GeSiO4 [I41md] (-0.5% uniaxial strain along [110]) was studied in PBEsol, where its hole eff. mass (directional harmonic avg.) equals 1.238 m₀, its strain energy per atom equals 0.182 meV/atom and its σ_uniaxial (tensile > 0) equals -1.125 GPa. tetragonal NaAlTe2 [I4/mcm] (-1.5% (001) biaxial strain) was studied in PBE (remark: doubtful), where its hole eff. mass (directional harmonic avg.) equals 0.468 m₀. monoclinic ZrSnSi2O8 [Pm] was studied in PBEsol, where its hole eff. mass (directional harmonic avg.) equals 1.731 m₀. trigonal HfPI [P3m1] was studied in vdW-DF2, where its hole eff. mass (directional harmonic avg.) equals 1.095 m₀, its GH equals 15.11 GPa, its VRH Young's modulus equals 38.21 GPa, its C11 equals 89.91 GPa and its C12 equals 23.57 GPa. Al4S3Se3 [P2/m] (+0.75% uniaxial strain along [100]) was studied in PBE+D3(BJ) (remark: doubtful), where its hole eff. mass (directional harmonic avg.) equals 0.565 m₀. An isolated sheet of SbNbC2 (in-plane uniaxial ε = -1.2%, ⊥ shortest lattice translation) was studied in PBEsol, where its hole eff. mass (directional harmonic avg.) equals 0.635 m₀, its strain energy per atom equals 1.510 meV/atom and its σ2D (uniaxial, tensile positive) equals -1.572 N/m. monoclinic Mg3Al2N4 [C2/c] was studied in GLLB-SC, where its hole eff. mass (directional harmonic avg.) equals 0.800 m₀. WMo3S8 [Imm2] was studied in PBEsol, where its hole eff. mass (directional harmonic avg.) equals 0.749 m₀. orthorhombic MgZn2O3 [Cmc21] (+4.5% shear, axes [010] and [100]) was studied in RPBE, where its hole eff. mass (directional harmonic avg.) equals 0.851 m₀, its strain energy per atom equals 3.303 meV/atom and its tangential stress equals 1.754 GPa. trigonal W3MoS6Se2 [P3m1] (ε_[11-20] = -1.5%, uniaxial) was studied in PBE+D3(BJ), where its hole eff. mass (directional harmonic avg.) equals 0.751 m₀, its strain energy per atom equals 3.135 meV/atom and its σ_uniaxial (tensile > 0) equals -3.607 GPa. Within PBE+D3(BJ), rhombohedral calcium chloride (CaCl2) [R-3m] is found to have a hole eff. mass (directional harmonic avg.) of 1.187 m₀. Within r2SCAN, cubic rubidium germanium iodide (RbGeI3) [Pm-3m] is found to have a hole eff. mass (directional harmonic avg.) of 0.043 m₀. monoclinic thallous carbonate (Tl2CO3) [C2/m] was studied in r2SCAN, where its hole eff. mass (directional harmonic avg.) equals 2.355 m₀. Within LDA, cubic CsPbBr3 [Pm-3m] (at 3 GPa) is found to have a hole eff. mass (directional harmonic avg.) of 0.091 m₀. In experiments on CsPbBr3 (Pnma) at ambient pressure, the hole mass is 0.24 m_e (single crystal, angle-resolved photoelectron spectroscopy). Mo4STe7 [Cm] was studied in rev-vdW-DF2 (remark: doubtful), where its hole eff. mass (directional harmonic avg.) equals 2.950 m₀. cubic Cs4CaPb3Br12 [Im-3m] was studied in r2SCAN, where its hole eff. mass (directional harmonic avg.) equals 0.303 m₀.